DFT results

When AlB2-type CaSi2 (P6/mmm) is calculated with PET-OMAD-S (machine-learned potential), the elastic constant C11 is 96.70 GPa, the elastic constant C12 is 98.94 GPa, the elastic constant C13 is 21.77 GPa, the elastic constant C33 is 96.99 GPa and the elastic constant C44 is 37.55 GPa.
When an isolated sheet of PbO₂ (plumbic oxide) is calculated with HSE06@PBE, the computed band gap is 2.3 eV.
When YNbO4 (C2/c) is measured, the band gap is 4.1 eV (powder, absorption edge and luminescence excitation). When YNbO4 (P2/c) is calculated with DFT (PBEsol), the computed band gap is 3.3 eV.
In the lab, InP (F-43m) shows a band gap of 1.35 eV (300 K). When ZB indium monophosphide is calculated with DFT (PBEsol), the computed smallest direct gap is 0.389 eV.
We ran DFT (PBEsol) on tetragonal PbSi₅N₈ (I4̄) and found that its volume is 11 Å³/atom.
We ran DFT (PBEsol) on cubic Mg₄TeO₇ (F4̄3m) (remark: doubtful) and found that its hole mass (harmonic mean over directions) is 2.128 m_e.
We ran GFN1-xTB (tight binding) on trigonal Mo₄S₃Se₄Te (P3m1) (remark: doubtful: it relaxed to a cell whose proportions differ from the given one's by over 8%) and found that its lowest optical phonon at the zone centre (negative if imaginary) is 12.98 cm⁻¹.
When ScGe2SbTe5 (P3m1) is calculated with rev-vdW-DF2, the hole mass (harmonic mean over directions) is 0.125 m_e.